First-principles data

Compound  Symmetry  Case  Theory  Remark  Result  lab value
Bi2MnY  I4/mmm  +3% equibiaxial strain in (100)  DFT-PBE  -  lattice constant c 21.82 Å; density 8.646 g/cm³; mean distance to the nearest neighbour 3.056 Å; shortest distance from Mn to its first shell of neighbours 2.900 Å; longest distance from Mn to its first shell of neighbours 3.650 Å; strain normal to the (100) plane -2.554 %  -
Fe2PdRu  P4/mmm  -1.6% strain applied along the [100] axis  DFT-PBEsol  doubtful  lattice constant c 5.739 Å; density 10.26 g/cm³; mean distance to the nearest neighbour 2.548 Å; shortest distance from Pd to its first shell of neighbours 2.589 Å; longest distance from Pd to its first shell of neighbours 3.039 Å; mean transverse strain 0.715 %  -
AgSb3Zr5  P63/mcm  -0.8% strain applied along the [11-20] axis  DFT-PBE  -  lattice constant c 5.906 Å; density 7.965 g/cm³; mean distance to the nearest neighbour 2.907 Å; shortest distance from Sb to its first shell of neighbours 2.952 Å; longest distance from Sb to its first shell of neighbours 3.105 Å; mean transverse strain 0.203 %  -
MgPtO2  R-3m  +2% uniaxial strain along [11-20]  DFT-PBE  -  lattice constant c 18.34 Å; density 8.882 g/cm³; mean distance to the nearest neighbour 1.965 Å; shortest distance from Pt to its first shell of neighbours 1.939 Å; longest distance from Pt to its first shell of neighbours 1.939 Å; mean transverse strain -0.572 %  -
AlLa2O6Sc  I4/m  +2% strain applied along the [100] axis  DFT-PBEsol  -  lattice constant c 7.816 Å; density 6.181 g/cm³; mean distance to the nearest neighbour 2.030 Å; shortest distance from O to its first shell of neighbours 1.873 Å; longest distance from O to its first shell of neighbours 2.088 Å; mean transverse strain -0.469 %  -
O6SW  P4mm  -  DFT-PBE  doubtful  lattice constant c 4.360 Å  -
N2NbTa  P-6m2  +4.5% strain applied along the [11-20] axis  DFT-PBEsol  -  lattice constant c 11.39 Å; density 11.49 g/cm³; mean distance to the nearest neighbour 2.198 Å; shortest distance from Ta to its first shell of neighbours 2.194 Å; longest distance from Ta to its first shell of neighbours 2.249 Å; mean transverse strain -0.968 %  -
AsNi2Sb  P-6m2  +1.5% strain applied along the [11-20] axis  DFT-PBEsol  -  lattice constant c 5.000 Å; density 8.434 g/cm³; mean distance to the nearest neighbour 2.452 Å; shortest distance from As to its first shell of neighbours 2.480 Å; longest distance from As to its first shell of neighbours 2.494 Å; mean transverse strain -0.511 %  -
Mg5O7Zn2  R-3m  +1.5% strain applied along the [11-20] axis  DFT-PBEsol  -  lattice constant c 51.01 Å; density 4.534 g/cm³; mean distance to the nearest neighbour 2.097 Å; shortest distance from Mg to its first shell of neighbours 2.088 Å; longest distance from Mg to its first shell of neighbours 2.128 Å; mean transverse strain -0.334 %  -
Au5Sr  P6/mmm  -  DFT-r2SCAN  doubtful  lattice constant c 4.607 Å  a = 5.627, c = 4.616 Å (diffraction)
calcium metatantalate  P42/mnm  +0.8% equibiaxial strain in (100)  DFT-PBE  -  lattice constant c 9.709 Å; density 7.062 g/cm³; mean distance to the nearest neighbour 2.040 Å; shortest distance from Ta to its first shell of neighbours 2.008 Å; longest distance from Ta to its first shell of neighbours 2.028 Å; strain normal to the (100) plane -0.874 %  -
Al7Cu3Ir2Ru2  P4mm  +1.2% equibiaxial strain in (100)  DFT-PBE  -  lattice constant c 21.00 Å; density 8.362 g/cm³; mean distance to the nearest neighbour 2.584 Å; shortest distance from Ir to its first shell of neighbours 2.575 Å; longest distance from Ir to its first shell of neighbours 3.055 Å; strain normal to the (100) plane -0.968 %  -
Al2CuNi  P4/mmm  -0.5% equibiaxial strain in (100)  DFT-PBEsol  -  lattice constant c 5.858 Å; density 5.991 g/cm³; mean distance to the nearest neighbour 2.494 Å; shortest distance from Cu to its first shell of neighbours 2.551 Å; longest distance from Cu to its first shell of neighbours 2.929 Å; strain normal to the (100) plane 0.697 %  -
MnFe3  R-3m  +1% biaxial strain in the (11-20) plane  DFT-PBEsol  -  lattice constant c 2.424 Å; density 8.390 g/cm³; mean distance to the nearest neighbour 2.419 Å; shortest distance from Mn to its first shell of neighbours 2.419 Å; longest distance from Mn to its first shell of neighbours 2.447 Å; strain normal to the (11-20) plane -0.743 %  -
O6PbSrTi2  I4mm  -  DFT-PBE  doubtful  lattice constant c 8.394 Å; mean distance from the Pb site to its 12 nearest neighbours 2.859 Å  -
Ga2GeTe4  R-3m  -  r²SCAN+D3(BJ)  doubtful: two programs disagree under rev-vdW-DF2  lattice constant c 42.62 Å  -